DFT results

- BeZn3SeS3 (Pmm2): optB88-vdW theoretical band gap 2.27 eV
- LiZn2InO4 (I-42m): hybrid DFT (HSE06) formation energy -1.62 eV/atom
- antiperovskite Mn3SnN (Pm-3m): MS0 density of states within about 0.4 eV of the Fermi level 0.722 states/eV per atom, spin polarisation near the Fermi level -60.27 %, largest spin moment on one atom 3.420 μB; vs experiment: ordered moment 2.5 μB (powder, for Mn, 250 K, neutron diffraction)
- InB4N5 (Imm2): vdW-DF-cx hole mass (harmonic mean over directions) 1.003 m_e
- zinc-blende AlN, external pressure of 6 GPa: DFT (r2SCAN) theoretical band gap 3.96 eV; vs experiment: AlN (zincblende, F-43m) at ambient pressure: band gap 5.4 eV (298 K)
- PbSn3S4 (Cmmm): DFT-PBEsol volume 24.1 Å³/atom
- GaAl3SbAs3 (R3m), ε_[1-100] = -2.4%, uniaxial: SCAN+rVV10 volume 23.8 Å³/atom
- LaPdZn2Si (Imm2): PET-OMat-S (machine-learned potential) shear modulus (Hill average) 31.24 GPa, Young's modulus (Hill average) 83.83 GPa, Poisson's ratio (Hill average) 0.342, longitudinal speed of sound in a polycrystal 4.307 km/s, transverse speed of sound in a polycrystal 2.113 km/s, elastic Debye temperature 263.9 K